First-principles data

With MACE-MPA-0+D3(BJ) (machine-learned potential), we obtain for rock-salt SrS (space group Fm-3m) an atomic volume of 26.8 Å³ per atom. In the lab, it shows a volume of 27.27 Å³/atom (diffraction). Calculations on Ni₃Ru₅Ge₂Si₂ (space group No. 6) with MACE-MPA-0 (machine-learned potential) yield an atomic volume of 12.8 Å³ per atom. With DFT (LDA), we obtain for Al (aluminium) an atomic volume of 15.9 Å³ per atom. In the lab, it shows a volume of 16.41 Å³/atom (diffraction). Calculations on ZnCdS₂ (space group No. 115) with PET-OMAD-S+D3(BJ) (machine-learned potential) yield an atomic volume of 21.2 Å³ per atom. With DFT (PBE), we obtain for NaNO2 (space group Imm2) an atomic volume of 14.0 Å³ per atom. As measured, NaNO2 (Imm2) has a volume of 13.00 Å³/atom (30 K, diffraction). With DFT (PBE), we obtain for Al₂Ga₂PAs₂Sb (space group No. 3) an atomic volume of 24.4 Å³ per atom. Calculations on 2H-tungsten(IV) sulfide (space group No. 194) with r2SCAN+D3(BJ) yield an atomic volume of 18.0 Å³ per atom. Experimentally, it has a volume of 17.68 Å³/atom (diffraction). With DFT (PBEsol), we obtain for ε-FeSi-type nickel monosilicide an atomic volume of 11.2 Å³ per atom. Measurements on NiSi (Pnma) find a volume of 12.10 Å³/atom (diffraction). Calculations on Pb₂Si₃CGe₄ (space group No. 8) with optB88-vdW yield an atomic volume of 22.5 Å³ per atom. Calculations on Ca₂AgGa (space group No. 38) with PET-OMat-S (machine-learned potential) (remark: doubtful: it relaxed to a cell whose proportions differ from the given one's by over 8%) yield an atomic volume of 26.6 Å³ per atom. With r2SCAN+D3(BJ)-ATM, we obtain for Sc₃Ga₅BAl₃N₁₂ (space group No. 157) an atomic volume of 11.3 Å³ per atom. Calculations on Ga₄ScAlN₆ (space group No. 8) with MACE-MPA-0 (machine-learned potential) yield an atomic volume of 11.9 Å³ per atom. With PET-MAD-S 1.6 (machine-learned potential), we obtain for Ag6AlSb (space group Pmm2) an atomic volume of 18.1 Å³ per atom. With MACE-MPA-0 (machine-learned potential), we obtain for YAl₃P₃N (space group No. 8) an atomic volume of 19.8 Å³ per atom. Calculations on Bi₃SbTe₆ (space group No. 6) with PET-MAD-S 1.6+D3(BJ) (machine-learned potential) yield an atomic volume of 34.5 Å³ per atom. With DFT (r2SCAN), we obtain for Sr₃Zr₂NbO₉ (space group No. 164) an atomic volume of 13.9 Å³ per atom. Calculations on NaLi₃TiSe₄ (space group No. 215) with DFT (PBEsol) yield an atomic volume of 25.5 Å³ per atom. Calculations on L12 PtAu₃ with PW91 yield an atomic volume of 17.6 Å³ per atom. Calculations on tetragonal rutile vanadium(IV) oxide with MACE-MPA-0 (machine-learned potential) yield an atomic volume of 10.3 Å³ per atom. In experiments on VO2 (P42/mnm), the volume is 9.77 Å³/atom (diffraction). With DFT (PBE), we obtain for Ta₂SiGe (space group No. 47) an atomic volume of 16.4 Å³ per atom. Calculations on Ti (space group Im-3m) with DFT (PBE) yield an atomic volume of 17.2 Å³ per atom. Measurements on it find a volume of 17.68 Å³/atom (298 K, diffraction). With DFT (PBEsol), we obtain for YGa₂AlN₄ (space group No. 156) an atomic volume of 12.6 Å³ per atom. With DFT (PBE), we obtain for AlGa₃As₂N₂ (space group No. 42) an atomic volume of 17.2 Å³ per atom. Calculations on InAlPAs (space group No. 31) with DFT (r2SCAN) yield an atomic volume of 24.2 Å³ per atom. With PET-MAD-S 1.6+D3(BJ) (machine-learned potential), we obtain for InGa₅As₆ (space group No. 8) an atomic volume of 23.3 Å³ per atom. With SevenNet-0 (machine-learned potential), we obtain for CrB-type ZrNi an atomic volume of 16.8 Å³ per atom. When it is measured, the volume is 16.65 Å³/atom (diffraction). With DFT (PBEsol), we obtain for Na₃LiNb₄N₈ (space group No. 166) an atomic volume of 11.5 Å³ per atom. With GFN1-xTB (tight binding), we obtain for diamond-cubic Ge (space group Fd-3m) an atomic volume of 24.4 Å³ per atom. Experiment gives it a volume of 22.64 Å³/atom (298 K, diffraction). Calculations on ScPd₅I₂ (space group No. 139) with PBE+D3(BJ) yield an atomic volume of 20.0 Å³ per atom. Calculations on Cd₂TeSe (space group No. 115) with PET-MAD-S 1.6+D3(BJ) (machine-learned potential) yield an atomic volume of 31.4 Å³ per atom. Calculations on MoCoSi (space group No. 216) with SevenNet-0 (machine-learned potential) yield an atomic volume of 14.1 Å³ per atom. Calculations on 2H-WSSe (space group No. 186) with r2SCAN+D3(BJ) yield an atomic volume of 19.2 Å³ per atom.